Calculations on Pd₅CuTi₂ (I4/mmm) with DFT (r2SCAN) yield an a-axis lattice constant of 5.547 Å, a lattice parameter c of 7.542 Å, a crystal density of 9.893 g cm⁻³, a mean nearest-neighbour (NN) spacing of 2.721 Å, a min. Pd–1NN distance of 2.721 Å and a maximum distance from Pd to its first-shell neighbors of 2.774 Å. With hybrid DFT (HSE06), we obtain for NbSrNO₂ (I4cm) (under uniaxial strain of +1% in the [110] direction) an a-axis lattice constant of 5.587 Å, a lattice parameter c of 8.589 Å, a crystal density of 5.612 g cm⁻³, a mean nearest-neighbour (NN) spacing of 2.040 Å, a min. Nb–1NN distance of 1.804 Å and a maximum distance from Nb to its first-shell neighbors of 2.035 Å. Calculations on CuBa₂O₃ (Immm) (+1.5% (001) biaxial strain) with DFT (r2SCAN) yield an a-axis lattice constant of 3.858 Å, a b lattice parameter of 4.179 Å, a lattice parameter c of 12.91 Å, a crystal density of 6.164 g cm⁻³, a mean nearest-neighbour (NN) spacing of 2.191 Å and a min. O–1NN distance of 1.902 Å. Calculations on anti-rutile Ti₂N with DFT (r2SCAN) yield an a-axis lattice constant of 4.935 Å, a lattice parameter c of 3.023 Å, a crystal density of 4.950 g cm⁻³, a mean nearest-neighbour (NN) spacing of 2.072 Å and a mean Ti–neighbor distance (3 nearest neighbors) of 2.072 Å. In the lab, it shows a = 4.945, c = 3.034 Å (rutile) and a density of 4.913 g/cm³ (X-ray density). Calculations on SnZn₂GeN₄ (I4̄) (under uniaxial strain of +1% in the [001] direction) with DFT (r2SCAN) yield an a-axis lattice constant of 4.629 Å, a lattice parameter c of 9.258 Å, a crystal density of 6.330 g cm⁻³, a mean nearest-neighbour (NN) spacing of 1.940 Å, a min. Zn–1NN distance of 2.037 Å and a maximum distance from Zn to its first-shell neighbors of 2.058 Å. With DFT (r2SCAN), we obtain for Al₄N₃P (P4̄3m) (at 8 GPa) an a-axis lattice constant of 4.581 Å, a crystal density of 3.125 g cm⁻³, a mean nearest-neighbour (NN) spacing of 1.960 Å, a min. Al–1NN distance of 1.931 Å, a maximum distance from Al to its first-shell neighbors of 2.165 Å and a relative change in volume ΔV/V0 of -4.387 %. Calculations on Ir₂B₃ (P6₃/mmc) with DFT (r2SCAN) yield an a-axis lattice constant of 3.119 Å, a lattice parameter c of 12.13 Å, a crystal density of 13.55 g cm⁻³ and a mean nearest-neighbour (NN) spacing of 2.128 Å. With DFT (PBEsol), we obtain for CsCl-type ZnY an a-axis lattice constant of 3.520 Å, a crystal density of 5.875 g cm⁻³, a mean nearest-neighbour (NN) spacing of 3.048 Å, a min. Zn–1NN distance of 3.048 Å and a maximum distance from Zn to its first-shell neighbors of 3.048 Å. Experimentally, ZnY (Pm-3m) has a = 3.577 Å. With DFT (r2SCAN), we obtain for Pb3Sn3S2Se4 (P-3m1) an a-axis lattice constant of 4.262 Å, a lattice parameter c of 20.92 Å, a crystal density of 6.851 g cm⁻³, a mean nearest-neighbour (NN) spacing of 3.000 Å, a min. Pb–1NN distance of 2.990 Å and a maximum distance from Pb to its first-shell neighbors of 3.082 Å. Calculations on PdHf₈ (I4/mmm) (at 3 GPa) with DFT (r2SCAN) yield an a-axis lattice constant of 10.64 Å, a lattice parameter c of 3.258 Å, a crystal density of 13.81 g cm⁻³, a mean nearest-neighbour (NN) spacing of 2.946 Å and an average Hf-site bond length (14 nearest neighbors) of 3.194 Å. Calculations on ZnLiP (F4̄3m) (-1% (111) biaxial strain) with DFT (r2SCAN) yield an a-axis lattice constant of 5.671 Å, a crystal density of 3.761 g cm⁻³, a mean nearest-neighbour (NN) spacing of 2.450 Å, a min. Li–1NN distance of 2.451 Å, a maximum distance from Li to its first-shell neighbors of 2.470 Å and an out-of-plane strain normal to (111) of 0.358 %. Measurements on unstrained ZnLiP (MgAgAs type, F-43m) find a = 5.779 Å. Calculations on Mg₂BaAs₂O₈ (R3̄) (at 4.5 GPa) with DFT (r2SCAN) yield an a-axis lattice constant of 4.967 Å, a lattice parameter c of 22.17 Å, a crystal density of 4.879 g cm⁻³, a mean nearest-neighbour (NN) spacing of 1.828 Å, a min. Mg–1NN distance of 2.032 Å and a maximum distance from Mg to its first-shell neighbors of 2.066 Å. With DFT (r2SCAN), we obtain for ZnNiLa₂B (P4/mmm) an a-axis lattice constant of 5.451 Å, a lattice parameter c of 3.777 Å, a crystal density of 6.106 g cm⁻³, a mean nearest-neighbour (NN) spacing of 2.509 Å and a mean B–neighbor distance (2 nearest neighbors) of 1.889 Å. Calculations on Mo₂Zr₂CN (P2/m) with DFT (PBEsol) yield an a-axis lattice constant of 4.928 Å, a b lattice parameter of 3.151 Å, a lattice parameter c of 5.399 Å, a crystal density of 7.945 g cm⁻³, a mean nearest-neighbour (NN) spacing of 2.140 Å and a β (conventional cell) of 93.22 degrees. Calculations on Zn₄Ag₃Pt (P4/mmm) with DFT (r2SCAN) yield an a-axis lattice constant of 2.925 Å, a crystal density of 10.67 g cm⁻³ and a mean nearest-neighbour (NN) spacing of 2.706 Å. With hybrid DFT (HSE06), we obtain for MoAl₂Ba₃O₉ (P3̄m1) an a-axis lattice constant of 5.568 Å, a lattice parameter c of 6.847 Å, a crystal density of 6.376 g cm⁻³, a mean nearest-neighbour (NN) spacing of 2.074 Å, a min. O–1NN distance of 1.871 Å and a maximum distance from O to its first-shell neighbors of 2.133 Å. Calculations on Mg₄TeSe₃ (Pm3̄m) (-2% (111) biaxial strain) with hybrid DFT (HSE06) yield an a-axis lattice constant of 5.545 Å, a crystal density of 4.500 g cm⁻³, a mean nearest-neighbour (NN) spacing of 2.773 Å, a min. Mg–1NN distance of 2.773 Å, a maximum distance from Mg to its first-shell neighbors of 2.773 Å and an out-of-plane strain normal to (111) of 1.168 %. With DFT (r2SCAN), we obtain for Sn₂CuNi (P3̄m1) an a-axis lattice constant of 4.024 Å, a lattice parameter c of 5.051 Å, a crystal density of 8.432 g cm⁻³, a mean nearest-neighbour (NN) spacing of 2.566 Å and a mean Ni–neighbor distance (8 nearest neighbors) of 2.586 Å. With DFT (r2SCAN), we obtain for GeSe₂ (I4̄2d) (-3% (110) biaxial strain) an a-axis lattice constant of 5.968 Å, a lattice parameter c of 9.245 Å, a crystal density of 4.660 g cm⁻³, a mean nearest-neighbour (NN) spacing of 2.362 Å, a min. Ge–1NN distance of 2.362 Å and a maximum distance from Ge to its first-shell neighbors of 2.368 Å. Experiment gives unstrained GeSe2 (I-42d) a = 5.731, c = 9.691 Å (powder X-ray diffraction). Experiment gives unstrained GeSe2 (amorphous) a density of 4.22 g/cm³. With DFT (r2SCAN), we obtain for Pd2B (Pnnm) (-1.2% biaxial strain in the (100) plane) an a-axis lattice constant of 4.793 Å, a b lattice parameter of 5.074 Å, a lattice parameter c of 3.108 Å, a crystal density of 9.825 g cm⁻³, a mean nearest-neighbour (NN) spacing of 2.102 Å and a min. Pd–1NN distance of 2.102 Å. Experimentally, Pd2B (Pnnm) has a = 4.692, b = 5.127, c = 3.11 Å (diffraction, on the paper's own axes). Experimentally, unstrained Pd2B (orthorhombic, Pnnm) has a density of 9.93 g/cm³ (theoretical density from lattice). With DFT (r2SCAN), we obtain for AlScN₂ (P4̄m2) (-1% (110) biaxial strain) an a-axis lattice constant of 3.267 Å, a lattice parameter c of 4.615 Å, a crystal density of 3.371 g cm⁻³, a mean nearest-neighbour (NN) spacing of 1.965 Å, a min. Sc–1NN distance of 2.078 Å and a maximum distance from Sc to its first-shell neighbors of 2.078 Å. With DFT (r2SCAN), we obtain for NiAs-type TiSe an a-axis lattice constant of 3.427 Å, a lattice parameter c of 6.747 Å, a crystal density of 6.140 g cm⁻³, a mean nearest-neighbour (NN) spacing of 2.600 Å, a min. Ti–1NN distance of 2.600 Å and a maximum distance from Ti to its first-shell neighbors of 2.600 Å. When it is measured, a = 3.566, c = 6.232 Å (NiAs type). With DFT (r2SCAN), we obtain for BiAgOTe (P4/nmm) an a-axis lattice constant of 4.094 Å, a lattice parameter c of 10.14 Å, a crystal density of 9.000 g cm⁻³, a mean nearest-neighbour (NN) spacing of 2.635 Å, a min. Ag–1NN distance of 2.895 Å and a maximum distance from Ag to its first-shell neighbors of 2.904 Å. With DFT (r2SCAN), we obtain for MoNa₃O₃F₃ (R3) (-4.5% (0001) biaxial strain) an a-axis lattice constant of 5.339 Å, a lattice parameter c of 15.19 Å, a crystal density of 3.585 g cm⁻³, a mean nearest-neighbour (NN) spacing of 2.000 Å, a min. Na–1NN distance of 2.175 Å and a maximum distance from Na to its first-shell neighbors of 2.374 Å. In experiments on unstrained MoNa3O3F3 (R3), a = 5.631, c = 14.546 Å (diffraction).